With MACE-MPA-0 (machine-learned potential), we obtain for CaZnSeTe (P3m1, no. 156) a volume per atom of 33.2 Å³/atom.
Calculations on ordered Si0.5Sn0.5 (R3m, no. 160) with GFN1-xTB (tight binding) yield a volume per atom of 27.5 Å³/atom.
With DFT-PBE, we obtain for In2AlSb3 (P3m1, no. 156) a volume per atom of 34.3 Å³/atom.
With DFT-PBE, we obtain for TiSi (Cmmm) a volume per atom of 14.6 Å³/atom.
With DFT-PBE, we obtain for FeSi-type RuSi (P213) a volume per atom of 13.3 Å³/atom.
Calculations on BaSbPO2 (P4/mmm, no. 123) with DFT-PBEsol yield a volume per atom of 18.2 Å³/atom.
Measurements on unstrained SnO2 (P42/mnm) find a volume of 11.91 Å³/atom (diffraction). Calculations on anatase-type tin dioxide (I41/amd, no. 141) (+2.4% (001) biaxial strain) with PET-OMat-S (machine-learned potential) yield a volume per atom of 14.5 Å³/atom.
Calculations on ordered SnS0.5Se0.5 (R-3m, no. 166) with PET-OMat-S (machine-learned potential) yield a volume per atom of 26.4 Å³/atom.
With DFT (LDA), we obtain for ordered Sn0.2Si0.8C (R3m, no. 160) (+1.2% (10-10) biaxial strain) a volume per atom of 11.5 Å³/atom.
Calculations on AgCuAl3 (P3m1, no. 156) (-1.6% (0001) biaxial strain) with DFT-PBEsol yield a volume per atom of 15.7 Å³/atom.
Calculations on GeSi3O8 (P312) with MACE-MPA-0+D3(BJ) (machine-learned potential) yield a volume per atom of 16.2 Å³/atom.
With DFT-PBE, we obtain for SrHfCu2Sb4 (P4mm, no. 99) (at 4 gigapascals) a volume per atom of 22.2 Å³/atom.
With PET-OMat-S (machine-learned potential), we obtain for Ba2FeVO6 (Pmm2, no. 25) (-1.5% (100) biaxial strain) a volume per atom of 13.2 Å³/atom.
With DFT-PBEsol, we obtain for GeSi2O6 (C2) (+1% biaxial strain in the (001) plane) a volume per atom of 13.3 Å³/atom.
Calculations on GST (Cm, no. 8) (+3.6% (100) biaxial strain) with DFT-PBEsol yield a volume per atom of 31.4 Å³/atom.
With DFT-PBEsol, we obtain for ordered Zr0.5Hf0.25Ti0.25O2 (Immm, no. 71) (+0.8% (001) biaxial strain) a volume per atom of 12.2 Å³/atom.
Calculations on KScSn2O6 (Amm2, no. 38) with DFT-r2SCAN yield a volume per atom of 13.3 Å³/atom.
Calculations on CdSn3O4 (P4mm, no. 99) with rev-vdW-DF2 yield a volume per atom of 18.0 Å³/atom.
Calculations on HfVSiGe (Pmm2, no. 25) (at 10 gigapascals) with PET-MAD-S 1.6 (machine-learned potential) yield a volume per atom of 14.9 Å³/atom.
Calculations on ordered Ta0.5Nb0.5O2 (Cmmm, no. 65) (at 5 gigapascals) with MACE-MPA-0 (machine-learned potential) yield a volume per atom of 11.9 Å³/atom.
Calculations on GeSi5 (P3m1, no. 156) (at 2 gigapascals) with GFN1-xTB (tight binding) yield a volume per atom of 21.8 Å³/atom.
With GFN1-xTB (tight binding), we obtain for ordered Hf0.25Ti0.75O2 (Cmmm, no. 65) (+3% (100) biaxial strain) a volume per atom of 10.1 Å³/atom.
With PBE+U, we obtain for V3Sb2O8 (P21/c) a volume per atom of 15.4 Å³/atom.
Calculations on ordered Sn0.2Si0.3Ge0.5 (I-4m2, no. 119) with MACE-MPA-0 (machine-learned potential) yield a volume per atom of 24.4 Å³/atom.
Calculations on TaNb4VN6 (P-6, no. 174) (+1% uniaxial deformation along [1-100]) with DFT-PBEsol yield a volume per atom of 10.9 Å³/atom.
Experimentally, PtSe2 (P-3m1) has a volume of 20.18 Å³/atom (diffraction). Calculations on 1T-PtSe2 (P-3m1) with DFT (LDA) yield a volume per atom of 19.5 Å³/atom.
Measurements on SbSI (Pnma) find a volume of 29.73 Å³/atom (diffraction). With PBE+D3(BJ), we obtain for antimony sulfoiodide (Pnma, no. 62) (optimized starting from the Pna2_1 phase) a volume per atom of 28.8 Å³/atom.
With DFT-PBE, we obtain for Au6In4SnBi (C2/m, no. 12) (-2.4% (010) biaxial strain) a volume per atom of 23.0 Å³/atom.
Calculations on Nb4AsP3 (C2) (-2% biaxial strain in the (001) plane) with PET-OMat-S (machine-learned potential) yield a volume per atom of 16.1 Å³/atom.
As measured, BN (F-43m) has a volume of 5.91 Å³/atom (diffraction). With rev-vdW-DF2, we obtain for boron nitride (P-6m2, no. 187) a volume per atom of 8.8 Å³/atom.
When Ba2N (R-3m) at ambient pressure is measured, the volume is 35.03 Å³/atom (293 K, diffraction). Calculations on Ba2N (R-3m) (at 1 GPa) with PET-OMAD-S (machine-learned potential) yield a volume per atom of 31.4 Å³/atom.
Calculations on tungsten triselenide (P4/nmm, no. 129) with DFT-PBEsol yield a volume per atom of 33.5 Å³/atom.